r2SCAN gives hexagonal MnTe (P63/mmc) (remark: doubtful: the gap is so narrow that the bands may be crossed or inverted) a calculated smallest direct gap of 0.808 eV. Measurements on MnTe (NiAs type, P63/mmc) find a smallest direct gap of 1.3 eV (approximate).

LDA gives rocksalt AgCl (+0.75% strain applied along the [110] axis) a calculated smallest direct gap of 2.928 eV. As measured, unstrained AgCl (Fm-3m) has a smallest direct gap of 5.1 eV (roughly, at an unstated temperature, from the absorption edge).

PBEsol predicts that orthorhombic Te2V2O9 (Fdd2) has a calculated smallest direct gap of 2.091 eV. In experiments on it, the optical gap is 2.0 eV (roughly, from the cutoff near 620 nm, at an unstated temperature, by optical transmission, on a single crystal).

GLLB-SC predicts that rhombohedral ordered AgCl0.5Br0.5 (R-3m) (ε_biax = +3% in the (0001) plane, all other strains zero) has a calculated smallest direct gap of 2.110 eV.